compound	space group	system	functional	remark	result	experiment
beta-Si3N4	P63/m	-2.4% uniaxial strain along [1-100]	GFN1-xTB (tight binding)	-	average electron effective mass 1.31 mₑ	Si3N4 (amorphous): electron mass 0.5 m_e (film, approximate value)
monoclinic Pt5Pd3Si8	Pm	pressurized to 4.5 GPa	DFT-PBEsol	-	a 5.517 angstrom; unit cell dimension b 3.533 angstrom; c 11.85 angstrom; mass per unit volume 10.92 g cm⁻³; mean nearest-neighbour (NN) spacing 2.416 angstrom; shortest Pd–neighbor distance in the first coordination shell 2.411 angstrom	-
CaCd2AsBi	P3m1	-	PW91	-	average DOS within approximately ±0.2 eV of the Fermi level 0.049 states/eV per atom	-
rhombohedral EuZnS2	R-3m	-	MACE-MPA-0 (machine-learned potential)	-	lowest optical phonon frequency at Γ (imaginary shown as negative) 40.24 cm-1	-
tetragonal Y2Se2Te	I-4m2	-	DFT-HSE06	-	computed energy gap 0.89 eV	-
monoclinic LaYNb2O8	C2	-	HSEsol	-	computed lowest direct bandgap 5.308 eV	-
cubic PbZrO3	-	-	PBE0	-	computed energy gap 4.16 eV	-
MgVAsO6	Cm	-	DFT (LDA)	-	average electron effective mass 2.75 mₑ	-
rhombohedral Zn5S4Se	R3m	-	Stillinger-Weber (force field)	-	bulk modulus B0 83 GPa	-
tetragonal Fe6PtNi	P4/mmm	uniaxial strain ε = -0.5% along [100]	EAM (force field)	-	strain energy 0.197 meV per atom; σ_uniaxial (tensile > 0) -1.104 GPa	-
orthorhombic ReNi2Zn	Pmmm	-	DFT-PBE	-	isotropic aggregate VS 2.493 km s⁻¹; elastic-constant Debye temperature TD 357.7 K	-
monoclinic CoNi2Al3	P2/m	-	DFT-PBE	-	average DOS within approximately ±0.4 eV of the Fermi level 0.585 states/eV per atom; energy relative to the P21/m ordering 2.229 meV per atom	-
FeTaO4	P21/c	+1.2% uniaxial strain along [100]	DFT-PBE	-	a 5.688 angstrom; unit cell dimension b 4.718 angstrom; c 5.645 angstrom; mass per unit volume 7.279 g cm⁻³; mean nearest-neighbour (NN) spacing 1.997 angstrom; shortest Fe–neighbor distance in the first coordination shell 2.032 angstrom	-
orthorhombic TiSi	Cmmm	uniaxial strain ε = -1.6% along [001]	DFT-PBE	without LO-TO splitting	highest phonon wavenumber at q = 0 (without LO–TO splitting) 363 cm-1	-
CdZnSSe	P3m1	-	DFT-HSE06	-	computed energy gap 1.61 eV	Cd0.5Zn0.5S0.5Se0.5 (wurtzite, P63mc): band gap 2.45 eV (film, 300 K, optical transmission)
cubic NiCu	Pm-3m	-	DFT-PBE	-	mean carrier speed at the Fermi energy 2.044 10⁵ m/s; largest atomic spin magnetic moment 0.089 μB; total energy with respect to the CuPt structure type 64.94 meV per atom	-
tetragonal La2ScAlO6	P4/mmm	-	DFT-PBEsol	-	hole effective mass (harmonic mean over directions) 0.742 mₑ	-
cubic TiSb	Fm-3m	-	DFT-PBE	-	average DOS within approximately ±0.2 eV of the Fermi level 1.079 states/eV per atom; mean carrier speed at the Fermi energy 3.424 10⁵ m/s; total energy with respect to the P63/mmc structure 167.2 meV per atom	-
wurtzite BN	-	uniaxial strain ε = +1.5% along [0001]	DFT-PBEsol	-	strain energy 4.099 meV per atom; σ_uniaxial (tensile > 0) 14.81 GPa	-
trigonal Cs2Mn2Pb2O7	P-3m1	-	DFT-r2SCAN	-	net spin moment 0.46 μ_B/atom	-
orthorhombic BaCrSTe	Pmm2	-	DFT-PBE	doubtful: it includes the strain energy of another functional's geometry	formation enthalpy -1.00 eV atom⁻¹	-
orthorhombic Ca3AsSb	Pmm2	+2% isotropic strain within the (001) plane	vdW-DF-cx	-	average electron effective mass 0.28 mₑ	-
TaSnO4	Cmmm	at 3 GPa	DFT-PBE	-	V/N 12.5 A^3/atom	-
rhombohedral BiSb	R3m	-	PET-OMat-S (machine-learned potential)	-	lowest optical phonon frequency at Γ (imaginary shown as negative) 98.53 cm-1	-